Q: What does HSE06 give for the (111) surface plane of cubic PdTe2 (palladium telluride) [Pa-3] (d_slab = 11.4 Å)?
A: The vacuum work function is 5.16 eV.

Q: What does rev-vdW-DF2 give for the (110) surface plane of cubic Ti [Fm-3m] (d_slab = 5.7 Å)?
A: The vacuum work function is 3.41 eV.
As measured, Ti (P63/mmc) has a work function of 4.33 eV.

Q: What does PBEsol give for a free-standing 2D crystal of ordered SnSTe0.5Se0.5 (remark: doubtful)?
A: The vacuum work function is 5.48 eV.

Task: estimate the PBEsol result for the (11-20) surface of Ni2Ge [P63/mmc] (7.9 Å film).
Answer: vacuum work function 4.99 eV

Q: What does revPBE give for arsenic on the sulfur site (As_S) in a sheet of ZrS2 (zirconium sulfide) (with 4.17% arsenic and +1% equibiaxial strain in the sheet plane)?
A: The vacuum work function is 6.16 eV.

Q: What does PBE give for the (111) surface plane of cubic Mn [Fm-3m] (d_slab = 14.2 Å) (remark: doubtful)?
A: The vacuum work function is 5.07 eV.
Experiment gives Mn (bcc) a work function of 4.1 eV.

Q: What does r2SCAN give for the (100) surface of D023 ZrAl3 [I4/mmm] (8.0 Å film)?
A: The vacuum work function is 4.31 eV.
When ZrAl3 (phase not stated) is measured, the work function is 3.31 eV (1400 K, approximate).

Q: What does PBE+D3(BJ) give for a free-standing 2D crystal of hexagonal NbSe2 (niobium selenide) [P63/mmc] (1 ML)?
A: The vacuum work function is 5.50 eV.
In experiments on NbSe2 (P63/mmc), the work function is 5.9 eV.

Task: estimate the r2SCAN result for the (001) surface plane of tetragonal Zr2Ag intermetallic [I4/mmm] (d_slab = 6.0 Å).
Answer: vacuum work function 3.70 eV

Q: What does PBE give for the (100) surface of TaW [P2/m] (3.8 Å film)?
A: The vacuum work function is 3.99 eV.

Q: What does LDA give for the (100) surface of Ag2NiSn [P4/nmm] (4.2 Å film)?
A: The vacuum work function is 4.60 eV.

Task: estimate the PBEsol result for the (001) surface plane of monoclinic AuIn2Sb2 (gold indium antimonide) [P2/c] (d_slab = 8.6 Å).
Answer: vacuum work function 4.30 eV

Q: What does PBEsol give for the (010) surface of VTaNbC3 [Imm2] (8.7 Å film)?
A: The vacuum work function is 3.86 eV.

Q: What does LDA give for the (10-10) surface of WN [P63mc] (5.0 Å film)?
A: The vacuum work function is 5.18 eV.
Experimentally, WN (phase not stated) has a work function of 5 eV.

Q: What does PBE give for substitutional nitrogen (N_C) in a sheet of C (with 3.12% nitrogen and +1.5% equibiaxial strain in the sheet plane)?
A: The vacuum work function is 3.60 eV.

Task: estimate the r2SCAN result for the (0001) surface of ReFe3 [P63/mmc] (4.0 Å film) (remark: doubtful).
Answer: vacuum work function 4.96 eV

Q: What does PW91 give for the (100) surface plane of tetragonal CaAgCoAs2 (calcium silver cobalt arsenide) [I-4m2] (d_slab = 6.2 Å)?
A: The vacuum work function is 4.07 eV.

Task: estimate the rev-vdW-DF2 result for a free-standing 2D crystal of rhombohedral GeBiSbSe4 [R3m] (1 ML) (remark: doubtful).
Answer: vacuum work function 5.85 eV

Task: estimate the LDA result for the (110) surface of TiCoCuAl [Pmm2] (6.5 Å film).
Answer: vacuum work function 4.63 eV

Q: What does r2SCAN give for the (001) surface plane of Au (d_slab = 8.3 Å)?
A: The vacuum work function is 5.05 eV.
Experimentally, the (001) surface of Au (Fm-3m) has a work function of 5.47 eV (fcc, single crystal, (001) face).

Q: What does PBEsol give for the (10-10) surface plane of hexagonal ZrN (zirconium nitride) [P63/mmc] (d_slab = 5.5 Å)?
A: The vacuum work function is 3.92 eV.
In the lab, ZrN (Fm-3m) shows a work function of 3.9 eV.

Task: estimate the PBEsol result for the (111) surface of Ta3Cu [Pm-3m] (9.3 Å film).
Answer: vacuum work function 4.73 eV

Task: estimate the PBE result for the (010) surface plane of monoclinic TaNbCN [Cm] (d_slab = 7.5 Å).
Answer: vacuum work function 4.17 eV

Task: estimate the PBEsol result for a (111) surface slab of CoSi2 (cobalt silicide) (approximately 9 Å thick).
Answer: vacuum work function 5.22 eV